Simulation summary

When trigonal HgBa2RaNa2As2S2 (No. 164) is calculated with r²SCAN, the calculated band gap is 1.25 eV.
We ran HSE on monoclinic Al2BeSi34C36 (No. 8) and found that its calculated band gap is 2.74 eV.
We ran r2SCAN+rVV10 on orthorhombic Cs6C32Te9 (No. 44) and found that its calculated band gap is 0.00 eV.
When triclinic Bi2O7Se2 (No. 2) is calculated with HSE06+D3, the calculated band gap is 4.06 eV.
When orthorhombic MgInI3 (magnesium indium iodide) (No. 63) is calculated with HSE, the calculated band gap is 3.21 eV.
When trigonal Sc3SbS6 (No. 147) is calculated with r2SCAN+rVV10, the calculated band gap is 1.50 eV.
As measured, SiC (4H, P63mc) has a band gap of 3.26 eV (indirect). We ran HSE on rhombohedral carborundum (No. 160) and found that its calculated band gap is 2.87 eV.
When monoclinic Ir2PtIn2S2 (iridium platinum indium sulfide) (No. 12) is calculated with HSE, the calculated band gap is 0.00 eV.
When trigonal MnAlN2 (manganese aluminum nitride) (No. 156) is calculated with r²SCAN, the calculated band gap is 0.00 eV.
When tetragonal Cs3B11CH2 (No. 107) is calculated with HSE, the calculated band gap is 0.52 eV.
As measured, Al0.5In0.5P (alloy, F-43m) has a smallest direct gap of 2.69 eV (film, 5 K). We ran HSE on tetragonal InAlP2 (indium aluminum phosphide) (No. 122) and found that its calculated band gap is 2.35 eV.
In experiments on MoO3 (Pnma), the optical gap is 3.05 eV. We ran HSE on rhombohedral molybdic anhydride (No. 161) and found that its calculated band gap is 3.69 eV.
When orthorhombic LiPt3AlSi5 (lithium platinum aluminum silicide) (No. 44) is calculated with r²SCAN, the calculated band gap is 0.00 eV.
We ran HSE on orthorhombic TlIn2F7 (thallium indium fluoride) (No. 71) and found that its calculated band gap is 5.05 eV.
When MgMoO4 (C2/m) is measured, the band gap is 4.97 eV (single crystal, optical absorption edge). We ran HSE on β-MgMoO4 (C2/m) and found that its calculated band gap is 5.20 eV.
We ran HSE on SeO2 (Pmc21) and found that its calculated band gap is 5.15 eV.